At the rSCAN level, Fe (Im-3m) (spins alternating (110) planes) shows a net moment of 0.0 μB/atom. Experimentally, Fe (Im-3m) has a saturation moment per atom of 2.22 μB (from saturation magnetisation). According to DFT (r2SCAN), YSc2N3 (C2/m) (+1% biaxial strain in the (001) plane) has an energy relative to the unstrained cell of 3.425 meV/atom and a mean in-plane stress, positive in tension of 4.325 GPa. At the r2SCAN+D3(BJ) level, SbOCl3 (P42/mnm) (at 1.5 GPa) shows a volume of 21 Å³/atom. According to DFT (PBE), Ti5Al2C3 (R-3m) has a lattice constant a of 3.074 Å, a lattice constant c of 48.61 Å, a density of 4.123 g/cm³, a mean distance to the nearest neighbour of 2.262 Å, a shortest distance from Al to its first shell of neighbours of 2.893 Å and a longest distance from Al to its first shell of neighbours of 3.074 Å. Experiment gives it a = 3.064, c = 48.23 Å (powder, X-ray diffraction). According to DFT (r2SCAN), Cu2PbSiO4 (Pmmm) has a density of states within about 0.2 eV of the Fermi level of 0.197 states/eV per atom. According to PET-MAD-S 1.6 (machine-learned potential), Si2CN4 (Aea2) has a volume of 13 Å³/atom. At the DFT (PBEsol) level, CoPt2NiSi4 (Pm) (on the lattice of CoPt2NiGe4) shows a density of states within about 0.2 eV of the Fermi level of 0.346 states/eV per atom. At the SevenNet-l3i5 (machine-learned potential) level, Mo3TlTe3 (P63/m) (-1.5% biaxial strain in the (10-10) plane) shows an energy relative to the unstrained cell of 3.312 meV/atom and a mean in-plane stress, positive in tension of -1.333 GPa. At the DFT (PBE) level, CoMnAs2 (Pmn21) (at 12 GPa) shows a volume of 13 Å³/atom. According to DFT (PBEsol), Ti5MoN6 (C2/m) has a volume of 9 Å³/atom. According to DFT (LDA), Tc2Al (I4/mmm) has a computed band gap of 0.0 eV. At the hybrid DFT (HSE06) level, PbMnI4 (R-3m) shows a largest spin moment on one atom of 4.538 μB. At the TPSS level, HfZr2TaSe8 (C2/m) shows a computed band gap of 0.0 eV. According to DFT (PBEsol), TiCoSi (P-62m) (-3% biaxial strain in the (0001) plane) has a lattice constant a of 5.785 Å, a lattice constant c of 3.790 Å, a density of 6.116 g/cm³, a mean distance to the nearest neighbour of 2.357 Å, a shortest distance from Co to its first shell of neighbours of 2.244 Å and a longest distance from Co to its first shell of neighbours of 2.928 Å. According to DFT (r2SCAN), NASICON-type RbSn2P3O12 (+1.6% uniaxial strain along [0001]) has an energy relative to the unstrained cell of 1.323 meV/atom and a uniaxial stress, positive in tension of 2.137 GPa. At the DFT (PBEsol) level, Ga2AlP3 (Imm2) (+4.5% shear strain between [001] and [100]) shows a computed band gap of 1.3 eV. According to PET-MAD-S 1.6 (machine-learned potential), GaAlNAs (P3m1) has a volume of 16 Å³/atom. According to DFT (PBEsol), Pd has a bulk modulus of 204 GPa. Experimentally, Pd (Fm-3m) has a bulk modulus of 189 GPa (fcc, 293 K, adiabatic). According to PBE+D3(BJ), AgAuBr2 (P3m1) (at 2 GPa) has a change in volume of -6.875 %. According to DFT (LDA), KBiHf2O6 (Fm-3m) has a computed band gap of 1.0 eV. According to PBE+D4, CaMg2As2 (P-3m1) (+0.8% biaxial strain in the (0001) plane) has a volume of 24 Å³/atom. In experiments on unstrained CaMg2As2 (P-3m1), the volume is 23.26 Å³/atom (diffraction). At the DFT (PBE) level, ordered CoGa0.5Al0.5 (P4/mmm) (+1.6% biaxial strain in the (100) plane) shows a lowest optical phonon at the zone centre (negative if imaginary) of 176.2 cm⁻¹. According to DFT (LDA), GaIn2Sb2As (P3m1) has a volume of 30 Å³/atom. According to DFT (LDA), ordered Zr0.75Ti0.25O2 (P4/mmm) has a computed band gap of 1.5 eV.